Calculated properties

Within GGA-PBEsol, neutral v_Pb in a sheet of CPbSiTe (simulation box of 36 atoms) (remark: doubtful) is found to have an E_vac − E_F of 3.96 eV. Within GGA-PBEsol, neutral Gaᵢ in lutetium gallium oxide (LuGaO₃) (C2/m, monoclinic) (relative to the pure elements, supercell of 30 atoms) is found to have an E_form of 2.64 eV. A two-dimensional structure of Ge₂S₅Sc₂ (P3̄m1, trigonal) (2-layer) was studied in LDA, where its ionization potential equals 6.29 eV. Within GGA-PBE, the (11-20) surface of anti-CdI2-type Ti2O (P-3m1) (6.0 Å film) is found to have a ⟨d_NN⟩ of 2.027 Å, a slab thickness d between the centres of the outermost atoms of 4.274 Å and a smallest interatomic separation of 1.982 Å. a (010)-oriented Sb₂SeTe₂ surface (C2/m, monoclinic) (t_film = 8.4 Å) was studied in HSE06, where its ionization potential equals 4.98 eV. Neutral v_N (next to 3 Cu) in CuGa₂N₄Si (P6̄m2, hexagonal) (simulation box of 32 atoms) was studied in GGA-PBE (remark: doubtful: the cell isn't fully relaxed), where its DOS within ~0.4 eV of E_F equals 0.297 states/eV per atom. Within LDA, a two-dimensional structure of AlGa₂SSe₂ is found to have an ionization potential of 6.00 eV. A two-dimensional structure of alpha-OSn (P4/nmm, tetragonal) (5-layer) was studied in LDA, where its computed electronic band gap equals 0.22 eV. Measurements on OSn (P4/nmm) find an optical gap of 4.2 eV (nanostructure, 1 layer, electron energy-loss onset).